DFT results

AuAg4CuSn4 [Pm], -2% biaxial strain in the (001) plane / PBEsol / lattice parameter a: 5.803 Å / unit-cell edge length b: 4.530 Å / c-axis lattice parameter: 7.850 Å / mass density: 9.454 g/cm³ / mean nearest-neighbor separation: 2.760 Å / shortest Au–X distance (X in the first shell): 2.772 Å
In₅N₂As₂Sb [No. 160] / r2SCAN / lattice parameter a: 4.034 Å / c-axis lattice parameter: 51.22 Å / mass density: 6.030 g/cm³ / mean nearest-neighbor separation: 2.380 Å / shortest Sb–X distance (X in the first shell): 2.756 Å / distance from Sb to its farthest first-shell neighbor: 2.834 Å
antifluorite dirubidium oxide, at a pressure of 2 GPa / HSE06 / lattice parameter a: 6.629 Å / mass density: 4.263 g/cm³ / mean nearest-neighbor separation: 2.870 Å / shortest Rb–X distance (X in the first shell): 2.870 Å / distance from Rb to its farthest first-shell neighbor: 2.870 Å / relative change in volume ΔV/V0: -6.288 %; vs experimental value: Rb2O (Fm-3m) at ambient pressure: density = 4 g/cm³; Rb2O (anti-fluorite, Fm-3m) at ambient pressure: a = 6.76 Å (298 K)
B-tantalum(V) oxide [No. 15] / r2SCAN / lattice parameter a: 12.85 Å / unit-cell edge length b: 4.873 Å / c-axis lattice parameter: 5.542 Å / mass density: 8.714 g/cm³ / mean nearest-neighbor separation: 1.896 Å / lattice parameter β (conventional cell): 103.8 °; vs experimental value: a = 12.785, b = 4.854, c = 5.528 Å (X-ray powder diffraction, on the paper's own axes); Ta2O5 (rhombic): density = 8.2 g/cm³
B2 CuZr, uniaxially strained by +4.5% along [111] / PBEsol / lattice parameter a: 3.244 Å / mass density: 7.544 g/cm³ / mean nearest-neighbor separation: 2.772 Å / shortest Cu–X distance (X in the first shell): 2.772 Å / distance from Cu to its farthest first-shell neighbor: 2.920 Å / average lateral strain: -1.496 %; vs experimental value: unstrained CuZr (amorphous): density = 7.3 g/cm³ (metallic glass); unstrained CuZr (Pm-3m): a = 3.262 Å (experimental value quoted from Pearson's handbook)
Cu₃AuSn₆ [No. 166] / r2SCAN / lattice parameter a: 4.400 Å / c-axis lattice parameter: 38.45 Å / mass density: 8.498 g/cm³ / mean nearest-neighbor separation: 2.723 Å / shortest Au–X distance (X in the first shell): 2.645 Å / distance from Au to its farthest first-shell neighbor: 2.886 Å
SrAu₅Zn [No. 119], at a pressure of 5 GPa / r2SCAN / lattice parameter a: 7.083 Å / c-axis lattice parameter: 5.263 Å / mass density: 14.31 g/cm³ / mean nearest-neighbor separation: 2.775 Å / shortest Sr–X distance (X in the first shell): 3.043 Å / distance from Sr to its farthest first-shell neighbor: 3.285 Å
Al₃Te₂Se₂ [No. 12], +0.75% isotropic strain within the (100) plane / r2SCAN / lattice parameter a: 12.71 Å / unit-cell edge length b: 3.883 Å / c-axis lattice parameter: 6.872 Å / mass density: 4.896 g/cm³ / mean nearest-neighbor separation: 2.612 Å / shortest Al–X distance (X in the first shell): 2.538 Å
Y₂TaN₃O [No. 71], at a pressure of 10 GPa / HSE06 / lattice parameter a: 3.820 Å / unit-cell edge length b: 3.918 Å / c-axis lattice parameter: 12.06 Å / mass density: 7.673 g/cm³ / mean nearest-neighbor separation: 2.030 Å / shortest Y–X distance (X in the first shell): 2.152 Å
TiMoAs₂ [No. 26], uniaxially strained by -1% along [001] / r2SCAN / lattice parameter a: 3.436 Å / unit-cell edge length b: 6.426 Å / c-axis lattice parameter: 6.040 Å / mass density: 7.314 g/cm³ / mean nearest-neighbor separation: 2.505 Å / shortest Ti–X distance (X in the first shell): 2.495 Å
ordered PbS₀.₂₅Te₀.₇₅ [No. 166], -1.5% isotropic strain within the (0001) plane / r2SCAN / lattice parameter a: 4.455 Å / c-axis lattice parameter: 89.86 Å / mass density: 8.024 g/cm³ / mean nearest-neighbor separation: 3.168 Å / shortest Te–X distance (X in the first shell): 3.231 Å / distance from Te to its farthest first-shell neighbor: 3.242 Å
Ca₄HfPtO₈ [No. 10] / r2SCAN / lattice parameter a: 5.728 Å / unit-cell edge length b: 3.247 Å / c-axis lattice parameter: 9.693 Å / mass density: 6.098 g/cm³ / mean nearest-neighbor separation: 2.142 Å / lattice parameter β (conventional cell): 90.65 °
Hf₃Ge₂ [No. 127], -3.6% isotropic strain within the (001) plane / r2SCAN / lattice parameter a: 6.859 Å / c-axis lattice parameter: 3.813 Å / mass density: 12.60 g/cm³ / mean nearest-neighbor separation: 2.627 Å / shortest Ge–X distance (X in the first shell): 2.513 Å / distance from Ge to its farthest first-shell neighbor: 2.828 Å; vs experimental value: unstrained Hf3Ge2 (U3Si2 type, P4/mbm): a = 7.06, c = 3.72 Å
Sr₂HfNiO₆ [No. 225] / r2SCAN / lattice parameter a: 7.817 Å / mass density: 7.070 g/cm³ / mean nearest-neighbor separation: 2.067 Å
germyl chloride (GeH₃Cl) [No. 36] / HSE06+D3 / lattice parameter a: 7.242 Å / unit-cell edge length b: 5.587 Å / c-axis lattice parameter: 8.396 Å / mass density: 2.172 g/cm³ / mean nearest-neighbor separation: 1.651 Å / shortest H–X distance (X in the first shell): 1.515 Å
CdSr₂RhO₅ [No. 71], -0.75% isotropic strain within the (001) plane / r2SCAN / lattice parameter a: 3.683 Å / unit-cell edge length b: 5.879 Å / c-axis lattice parameter: 11.68 Å / mass density: 6.180 g/cm³ / mean nearest-neighbor separation: 2.158 Å / shortest Cd–X distance (X in the first shell): 2.754 Å
Ti₃AlN [No. 221], -1.5% isotropic strain within the (111) plane / r2SCAN / lattice parameter a: 4.104 Å / mass density: 4.439 g/cm³ / mean nearest-neighbor separation: 2.215 Å / shortest N–X distance (X in the first shell): 2.052 Å / distance from N to its farthest first-shell neighbor: 2.052 Å / strain perpendicular to the (111) plane: 2.013 %; vs experimental value: unstrained Ti3AlN (Pm-3m): a = 4.112 Å (powder)
V₅Se₂S₂ [No. 12], +2.4% isotropic strain within the (001) plane / r2SCAN / lattice parameter a: 13.01 Å / unit-cell edge length b: 3.323 Å / c-axis lattice parameter: 8.871 Å / mass density: 5.727 g/cm³ / mean nearest-neighbor separation: 2.414 Å / shortest S–X distance (X in the first shell): 2.356 Å
Zr₅Te₄ [No. 87] / r2SCAN / lattice parameter a: 10.86 Å / c-axis lattice parameter: 3.881 Å / mass density: 7.012 g/cm³ / mean nearest-neighbor separation: 2.953 Å / shortest Te–X distance (X in the first shell): 2.936 Å / distance from Te to its farthest first-shell neighbor: 3.092 Å; vs experimental value: a = 10.766, c = 3.842 Å (293 K, diffraction)
ScRh3B [Pm-3m] / r2SCAN / lattice parameter a: 4.092 Å / mass density: 8.836 g/cm³ / mean nearest-neighbor separation: 2.215 Å; vs experimental value: a = 4.08 Å (powder)
NaAlSi [No. 129], +2% isotropic strain within the (001) plane / PBEsol / lattice parameter a: 4.186 Å / c-axis lattice parameter: 7.208 Å / mass density: 2.053 g/cm³ / mean nearest-neighbor separation: 2.748 Å / shortest Na–X distance (X in the first shell): 3.091 Å / distance from Na to its farthest first-shell neighbor: 3.561 Å; vs experimental value: unstrained NaAlSi (P4/nmm): a = 4.119, c = 7.362 Å (polycrystal)
HgMn₆Te₇ [No. 119] / r2SCAN / lattice parameter a: 4.536 Å / c-axis lattice parameter: 44.69 Å / mass density: 5.141 g/cm³ / mean nearest-neighbor separation: 2.765 Å
LiAgAl₂Sn₂Se₈ [No. 44] / HSE06 / lattice parameter a: 7.633 Å / unit-cell edge length b: 7.897 Å / c-axis lattice parameter: 10.93 Å / mass density: 5.230 g/cm³ / mean nearest-neighbor separation: 2.578 Å
C₁₀H₈Br₂F₂N₂Pd [No. 2] / rVV10 / lattice parameter a: 4.556 Å / unit-cell edge length b: 7.668 Å / c-axis lattice parameter: 9.034 Å / mass density: 2.554 g/cm³ / mean nearest-neighbor separation: 1.310 Å / shortest F–X distance (X in the first shell): 2.003 Å